Simulation summary

Task: estimate the PBEsol result for a C atom occupying a N lattice site (C$_{N}$) (next to 1 Al and 3 Ga) in ordered Ga$_{0.5}$Al$_{0.5}$N [R3m] (site fraction 1/14) (remark: doubtful: the moment doesn't fit the electron count, so bands are partly filled on this k-mesh).
Answer: computed widest gap near the Fermi level 2.276 eV and computed gap between filled and empty levels 0.000 eV

In the lab, unstrained CdAs2 (I4122) shows a band gap of 1.0 eV (298 K).
Q: What does PBEsol give for CdAs$_2$ [I4$_1$22] (+1% biaxial strain in the (001) plane)?
A: The computed widest gap near the Fermi level is 0.224 eV and the computed gap between filled and empty levels is 0.224 eV.

Experimentally, Ga0.6Al0.4N (alloy, wurtzite, P63mc) has a band gap of 4.22 eV (film, 295 K, optical transmission).
Task: estimate the r2SCAN result for a Cd atom occupying an Al lattice site (Cd$_{Al}$) (site 1 of 2) in ordered Ga$_{0.6}$Al$_{0.4}$N [Cm] (site fraction 1/6).
Answer: computed widest gap near the Fermi level 2.589 eV and computed gap between filled and empty levels 0.000 eV

Task: estimate the mBJ result for a Ge atom occupying an Al lattice site (Ge$_{Al}$) (site 1 of 4) in ordered AlP$_{0.75}$Sb$_{0.25}$ [P1] (site fraction 1/16).
Answer: computed widest gap near the Fermi level 1.090 eV and computed gap between filled and empty levels 0.000 eV

Experiment gives Ga0.75Al0.25N (alloy) an optical gap of 4.2 eV (film, nanostructure, 10 K, approximate absorption edge, waveguide layer in GaN quantum dot heterostructure, photoluminescence excitation).
Q: What does PBEsol give for an In atom occupying a Ga lattice site (In$_{Ga}$) (site 2 of 3) in ordered Ga$_{0.75}$Al$_{0.25}$N [Pm] (site fraction 1/12)?
A: The computed widest gap near the Fermi level is 2.133 eV and the computed gap between filled and empty levels is 2.133 eV.

When undoped In2Ge2O7 (C2/m) is measured, the band gap is 4.43 eV.
Task: estimate the HSE06@PBE result for a neutral vacant O site (Va$_{O}$) (site 2 of 3) in thortveitite-type In$_2$Ge$_2$O$_7$ [C2/m] (33-atom supercell).
Answer: computed widest gap near the Fermi level 3.118 eV and computed gap between filled and empty levels 3.118 eV

Measurements on SiO2 (quartz, P3121) find a band gap of 9.0 eV (approximate).
Task: estimate the PBE+D3(BJ) result for SiO$_2$ [P1].
Answer: computed widest gap near the Fermi level 5.729 eV and computed gap between filled and empty levels 5.729 eV

Experiment gives undoped In2HgS4 (spinel, Fd-3m) a band gap of 2.0 eV.
Q: What does PBEsol give for a Si atom occupying an In lattice site (Si$_{In}$) in In$_2$HgS$_4$ [I4$_1$/amd] (site fraction 1/8)?
A: The computed widest gap near the Fermi level is 0.216 eV and the computed gap between filled and empty levels is 0.000 eV.

Q: What does HSE06 give for a N atom occupying an O lattice site (N$_{O}$) (site 2 of 4) in NiO$_8$ICl [R3] (site fraction 1/24)?
A: The computed widest gap near the Fermi level is 2.482 eV, the computed gap between filled and empty levels is 2.482 eV, the net spin moment of the cell is 7 μB and the largest spin moment on one atom is 1.725 μB.

In experiments on undoped CsI (Pm-3m), the band gap is 6.2 eV.
Task: estimate the HSE06 result for a neutral Cs interstitial (Cs$_{i}$) in CsCl-type CsI (32-atom supercell).
Answer: computed widest gap near the Fermi level 4.275 eV, computed gap between filled and empty levels 0.000 eV and largest spin moment on one atom 0.017 μB

Task: estimate the MS2 result for Ge$_3$TiO$_8$ [C2/m].
Answer: computed widest gap near the Fermi level 2.244 eV and computed gap between filled and empty levels 2.244 eV

Task: estimate the LDA result for a neutral H interstitial in CdZnS2 [R3m] (28-atom cell).
Answer: computed widest gap near the Fermi level 0.974 eV and computed gap between filled and empty levels 0.000 eV

Task: estimate the RPBE result for GaAlInScO$_6$ [R3].
Answer: computed widest gap near the Fermi level 3.265 eV and computed gap between filled and empty levels 3.265 eV

In experiments on Si0.7Ge0.3 (alloy, amorphous), the optical gap is 1.55 eV (film, hydrogenated (a-Si1-xGex:H), glow discharge).
Task: estimate the LDA result for Ge3Si7 [Cm].
Answer: computed widest gap near the Fermi level 0.390 eV and computed gap between filled and empty levels 0.390 eV

Task: estimate the HSE06@PBE result for a neutral vacant O site (Va$_{O}$) (next to 1 Cd and 3 Ga) in Ga$_4$CdMgO$_8$ [F$\bar{4}$3m] (28-atom supercell).
Answer: computed widest gap near the Fermi level 1.660 eV and computed gap between filled and empty levels 1.660 eV

As measured, GaP0.5As0.5 (alloy, F-43m) has a band gap of 2.05 eV.
Q: What does RPBE give for ordered GaP$_{0.5}$As$_{0.5}$ [P2]?
A: The computed widest gap near the Fermi level is 1.459 eV and the computed gap between filled and empty levels is 1.459 eV.